Calculated properties

PET-OMat-S (machine-learned potential) predicts that Fe7Co6Ni in P2/m has an isotropic shear modulus μ (Hill approximation) of 60.20 GPa and a Hill Young's modulus EH of 161.7 GPa. DFT (LDA) gives Ti4Mo4C5 in Cm a N(E) within ~0.4 eV of EF of 0.526 states/eV per atom. DFT-PBEsol predicts that ordered Al0.75Ga0.25Te in I422 (at p = 6 GPa) has an atomic volume of 22.9 Å³ per atom. DFT-r2SCAN predicts that HfWTe8 in P422 has a N(E) within ~0.2 eV of EF of 0.289 states/eV per atom. MACE-MPA-0 (machine-learned potential) gives Pt2Si in I4/mmm (remark: doubtful) a frequency of the lowest Γ-point optical mode (negative values denote imaginary frequencies) of 150.8 cm^-1. DFT-PBE gives A-type La2O3 an ε(0) of 30.8. Measurements on La2O3 (P-3m1) find a static permittivity of 30 (approximate value). SevenNet-0 (machine-learned potential) gives Li3Ag3Sn2 in Pmm2 (-1.5% biaxial strain in the (001) plane) an elastic strain energy of 1.467 meV atom⁻¹ and a mean biaxial stress (tension positive) of -0.862 GPa. DFT-PBEsol gives ZnSO4 in F-43m (at 6 GPa) an atomic volume of 18.4 Å³ per atom. In experiments on ZnSO4 (Pnma) at ambient pressure, the volume is 11.55 Å³/atom (diffraction).